{"compound": "Rh3Co7 intermetallic", "space_group": "Amm2, no. 38", "system": "(110) facet, 7.8 Å thin film", "method": "LDA", "net spin moment [Bohr magnetons per atom]": 1.44}
{"compound": "σ-Ni2P2O7(010)", "space_group": "P2_1/c, no. 14", "system": "14.7 Å thin film", "method": "r2SCAN", "remark": "not the ground state", "net spin moment [Bohr magnetons per atom]": 0.36}
{"compound": "Pu4O4ICl3", "space_group": "I4mm, no. 107", "method": "PBEsol", "net spin moment [Bohr magnetons per atom]": 1.67}
{"compound": "Mn2Ga5 intermetallic", "space_group": "P4/mbm, no. 127", "method": "LDA", "net spin moment [Bohr magnetons per atom]": 0.56, "measured": "saturation moment per atom 0.3871 μB (magnetisation measurement)"}
{"compound": "iron aluminum boride (Fe3Al2B2)", "space_group": "Cmmm, no. 65", "system": "(110) facet, 8.5 Å thin film", "method": "PBEsol", "net spin moment [Bohr magnetons per atom]": 0.53}
{"compound": "zirconium manganese germanide (ZrMnGe2)", "space_group": "P4/nmm, no. 129", "system": "(100) facet, 11.2 Å thin film", "method": "LDA", "net spin moment [Bohr magnetons per atom]": 0.66}
{"compound": "MnFeCo4Ni4 intermetallic", "space_group": "Pmm2, no. 25", "method": "r2SCAN", "net spin moment [Bohr magnetons per atom]": 1.69}
{"compound": "Co4Pd intermetallic", "space_group": "R-3m, no. 166", "system": "(11-20) facet, 7.6 Å thin film", "method": "HSE06", "remark": "doubtful: the cells may be in different spin or electronic states, so their differences needn't come from the stated change", "net spin moment [Bohr magnetons per atom]": 1.67}
{"compound": "MnPdAl2 intermetallic", "space_group": "P4/mmm, no. 123", "system": "(110) facet, 4.0 Å thin film", "method": "PBEsol", "net spin moment [Bohr magnetons per atom]": 0.77}
{"compound": "ScMn3Ni6Cu6 intermetallic", "space_group": "R3, no. 146", "method": "PBEsol", "net spin moment [Bohr magnetons per atom]": 0.70}
{"compound": "Cr2Rh3Zn intermetallic", "space_group": "P4/mmm, no. 123", "method": "HSE06", "net spin moment [Bohr magnetons per atom]": 1.00}
{"compound": "FeRhNi2", "space_group": "I4/mmm", "system": "(100) surface, 7.1 Å film", "method": "HSE06", "net spin moment [Bohr magnetons per atom]": 1.52}
{"compound": "calcium iridium iron germanide (CaIrFeGe2)", "space_group": "I-4m2, no. 119", "method": "SOGGA", "net spin moment [Bohr magnetons per atom]": 0.17}
{"compound": "yttrium molybdenum oxide (YMoO3)", "space_group": "Pnma, no. 62", "system": "(100) facet, 5.9 Å thin film", "method": "r2SCAN", "remark": "not the ground state; doubtful: the cell's symmetry or starting geometry may have kept it from a lower structure", "net spin moment [Bohr magnetons per atom]": 0.20}
{"compound": "Mg3Gd intermetallic", "space_group": "Fm-3m, no. 225", "method": "PBEsol", "remark": "not the ground state", "net spin moment [Bohr magnetons per atom]": 1.80}
{"compound": "tantalum molybdenum silicide (TaMoSi)", "system": "(010)-oriented film, thickness ≈ 12 Å, indexed as {100} in the underlying tetragonal cell, Ti substituted for the outermost Ta", "method": "HSE06", "net spin moment [Bohr magnetons per atom]": 0.19}
{"compound": "MnFe3Co", "system": "(010) film, about 8 Å thick (on the ordered crystal's own axes)", "method": "HSE06", "net spin moment [Bohr magnetons per atom]": 2.83}
{"compound": "La3Mn2N5", "space_group": "Immm", "system": "(100) surface, 7.2 Å film", "method": "PBEsol", "remark": "not the ground state", "net spin moment [Bohr magnetons per atom]": 0.39}
{"compound": "Mn2CoSn intermetallic", "space_group": "F-43m, no. 216", "system": "(110) facet, 6.3 Å thin film", "method": "HSE06", "net spin moment [Bohr magnetons per atom]": 2.41}
{"compound": "magnesium vanadium iodide (MgVI4)", "space_group": "P2/m, no. 10", "system": "2D slab, 1-layer-thick film", "method": "rVV10", "net spin moment [Bohr magnetons per atom]": 0.50}
{"compound": "VSn2 intermetallic", "system": "(0001)-oriented film, thickness ≈ 7 Å", "method": "WC", "net spin moment [Bohr magnetons per atom]": 0.78}
{"compound": "Mn2Ag2AsS6(110)", "space_group": "C2/m, no. 12", "system": "5.1 Å thin film", "method": "PBEsol", "remark": "not the ground state", "net spin moment [Bohr magnetons per atom]": 0.64}
{"compound": "manganese germanide (Mn2Ge)", "system": "(10-10)-oriented film, thickness ≈ 14 Å, Ni substituted for the outermost Mn", "method": "BEEF-vdW", "net spin moment [Bohr magnetons per atom]": 1.27}
{"compound": "Fe3Ga intermetallic", "space_group": "Cmcm, no. 63", "method": "r2SCAN", "net spin moment [Bohr magnetons per atom]": 1.80}